With DFT (PBEsol), we obtain for CuAuO2 (R-3m) (on the lattice of CuInO2) a density of states within about 0.2 eV of the Fermi energy of 0.660 states/eV per atom and a mean magnitude of the group velocity on the Fermi surface of 2.429 10⁵ m/s.
In experiments on Ge2 N2 O1 (Cmc21), a = 9.312, b = 5.755, c = 5.105 Å (time-of-flight neutron diffraction, on the paper's own axes). With DFT (PBE), we obtain for Ge2 N2 O1 (Cmc2_1) (+1.2% biaxial strain in the (100) plane) an a-axis lattice constant of 9.410 angstrom, a cell parameter along the b axis of 5.920 angstrom, a lattice parameter c of 5.255 angstrom, a ρ of 4.295 g/cm3, a mean NN distance of 1.819 angstrom and a shortest O–neighbor distance in the first coordination shell of 1.793 angstrom.
Calculations on Al3 Mo5 (I4/mcm) with PET-OMat-S (machine-learned potential) yield a formation enthalpy of -0.12 eV atom⁻¹.
With DFT (PBE), we obtain for Co1 Hf1 Ni1 Si2 (I-4m2) (+1.2% shear strain between [001] and [110]) a density of states within about 0.2 eV of the Fermi energy of 0.536 states/eV per atom, a spin polarisation near the Fermi level of 9.43 % and a maximum local spin moment of 0.524 Bohr magnetons.
In the lab, In0.5Ga0.5N (alloy, wurtzite, P63mc) shows a band gap of 1.75 eV (film, 295 K, optical absorption). With GW (G0W0 from LDA), we obtain for ordered In0.5Ga0.5N (P3m1) a calculated minimum direct band gap of 0.815 eV.
With DFT-LDA, we obtain for Ge1 O6 Si2 (C2) (+0.8% uniaxial strain along [100]) a strain energy of 0.148 meV/atom and a uniaxial stress (tension positive) of 0.498 GPa.
With MACE-MPA-0 (machine-learned potential), we obtain for a sheet of H2MnO2 (-1% biaxial strain in its plane) a strain energy of 1.166 meV/atom and an average in-plane stress (tensile positive) of -0.962 N/m.
Calculations on Co13 Dy2 La1 Si2 (P6/mmm) with DFT (PBE) yield a formation enthalpy of -0.22 eV atom⁻¹.
With PBE+D3(BJ), we obtain for ordered GaTe0.5Se0.5 (R3m) an a-axis lattice constant of 3.938 angstrom, a lattice parameter c of 24.27 angstrom, a ρ of 5.288 g/cm3, a mean NN distance of 2.513 angstrom, a shortest Ga–neighbor distance in the first coordination shell of 2.442 angstrom and a longest Ga bond length in the first coordination shell of 2.637 angstrom.
With PET-MAD-S 1.6 (machine-learned potential), we obtain for Au1 Sc1 Si1 (P-6m2) (-1.5% biaxial strain in the (0001) plane) a strain energy of 6.427 meV/atom and a mean in-plane normal stress in the tension-positive convention of -4.043 GPa.
With PBE+U, we obtain for NbV2O6 (P-3m1) (on the lattice of NbZr2O6) a magnetic moment of 0.34 Bohr magnetons per atom.
Calculations on ordered AlP0.75As0.25 (Cm) with PBE+D3 (remark: doubtful) yield an effective mass of electrons of 0.32 m_e.